Calculations on hexagonal U<sub>2</sub>Co<sub>3</sub>Si in P6<sub>3</sub>/mmc (+3.6% biaxial strain in the (0001) plane) with HSE06 yield a calculated band gap of 0.00 eV. Calculations on orthorhombic Sc<sub>2</sub>Ni<sub>2</sub>Zn in Immm (at 6 GPa) with r2SCAN yield a calculated band gap of 0.00 eV. With HSE06, we obtain for orthorhombic perovskite bismuth indate in Pna2<sub>1</sub> (+2.25% biaxial strain in the (100) plane, other dimensions held) a calculated band gap of 4.19 eV. With MS2, we obtain for tetragonal Pb<sub>5</sub>Sn<sub>3</sub> in P4/mmm a calculated band gap of 0.00 eV. With LDA, we obtain for beta-niobium subcarbide a calculated band gap of 0.00 eV. When NbC0.5 (alloy, orthorhombic) is measured, the band gap is 0 eV (a metal, no gap). With r2SCAN, we obtain for cubic K<sub>2</sub>TaAlO<sub>6</sub> in Fm-3m a calculated band gap of 0.00 eV. With HSE06, we obtain for A15 Nb<sub>3</sub>Si (-1.5% biaxial strain in the (001) plane) a calculated band gap of 0.00 eV. Experiment gives unstrained Nb3Si (A15, Pm-3n) a band gap of 0 eV (a metal, no gap). With HSE06, we obtain for trigonal AgSc<sub>2</sub>AlO<sub>5</sub> in P3m1 a calculated band gap of 1.47 eV. With HSE06, we obtain for Na5InF8 in R-3m (started as C2/m) a calculated band gap of 6.71 eV. Calculations on monoclinic Ca<sub>2</sub>GeS<sub>4</sub> in P2<sub>1</sub>/m (on the lattice of Sr2GeS4) with HSE06 yield a calculated band gap of 3.19 eV. Calculations on triclinic Zr<sub>6</sub>RuO in P-1 with PBEsol yield a calculated band gap of 0.00 eV. Calculations on trigonal Zr<sub>2</sub>VS<sub>4</sub>Se<sub>2</sub> in P3m1 with optPBE-vdW yield a calculated band gap of 0.00 eV. Calculations on C4H16Cl6N2Pt in Immm (at 4 GPa) with rVV10 yield a calculated band gap of 1.63 eV. Calculations on trigonal LaAuSeSO<sub>8</sub> in P3m1 with PBEsol yield a calculated band gap of 1.38 eV. With HSE06, we obtain for tetragonal Ni<sub>4</sub>Cu<sub>3</sub> in I4/mmm (+0.75% biaxial strain in the (001) plane) a calculated band gap of 0.00 eV. With r2SCAN, we obtain for tetragonal Sr<sub>3</sub>Hf<sub>2</sub>Se<sub>7</sub> in I4/mmm a calculated band gap of 0.46 eV. With r2SCAN, we obtain for Cu3CS4 in I-42m (+0.5% uniaxial strain along [001]) a calculated band gap of 0.00 eV. With HSE06, we obtain for tetragonal NbCo<sub>2</sub>Al<sub>3</sub> in P4/mmm a calculated band gap of 0.00 eV. With HSE03, we obtain for monoclinic TlFeSe<sub>2</sub> in C2/m (-2% uniaxial strain along [010]) (remark: not the ground state; doubtful) a calculated band gap of 0.00 eV. In the lab, unstrained TlFeSe2 (C2/m) shows a band gap of 0.68 eV (electrical conductivity vs temperature). With HSE06, we obtain for rhombohedral PbHg<sub>3</sub>S<sub>3</sub>Te in R3m (on the lattice of PbCd3S3Te) a calculated band gap of 0.53 eV. Calculations on Ca4MgTe5 in R-3m (at 3 GPa) with WC yield a calculated band gap of 1.54 eV. With mBJ, we obtain for Al7As4Sb3 in R3 a calculated band gap of 1.92 eV. Measurements on Al7As4Sb3 (alloy, F-43m) find a band gap of 1.64 eV (film, photocurrent spectrum). With HSE06, we obtain for monoclinic ordered CsRbAuP<sub>0.5</sub>As<sub>0.5</sub> in Pm (on the lattice of Cs2Rb2Ag2PAs) a calculated band gap of 1.45 eV. Calculations on cubic Ba<sub>3</sub>SnO<sub>5</sub> in P-43m with MS2 yield a calculated band gap of 1.52 eV. With mBEEF, we obtain for Cd2Pd6B in Fm-3m a calculated band gap of 0.00 eV. With HSE06@PBE, we obtain for rhombohedral SnSi<sub>5</sub>C<sub>6</sub> in R3 (-3% uniaxial strain along [0001]) a calculated band gap of 3.29 eV. Calculations on trigonal Sr<sub>3</sub>ZrTi<sub>2</sub>O<sub>9</sub> in P-3m1 (on the lattice of Ba3ZrTi2O9) with TASK yield a calculated band gap of 2.99 eV. With HISS+SOC, we obtain for orthorhombic HfZr<sub>5</sub>GaSb<sub>2</sub> in Amm2 (-2% biaxial strain in the (001) plane) a calculated band gap of 0.00 eV. With HSE06, we obtain for tetragonal SrAg<sub>2</sub>Sn<sub>2</sub> in P4/nmm a calculated band gap of 0.00 eV. With SCAN, we obtain for cubic K<sub>3</sub>SF in Pm-3m a calculated band gap of 3.14 eV. Calculations on HgSbP in R3m (on the lattice of HgAsP) with PBEsol yield a calculated band gap of 0.00 eV. Calculations on akimotoite (magnesium metasilicate) in R-3 (-1.5% uniaxial strain along [1-100]) with HSE06 yield a calculated band gap of 8.30 eV. Measurements on unstrained MgSiO3 (enstatite, Pbca) find a band gap of 8.8 eV (300 K, normal-incidence specular reflectance).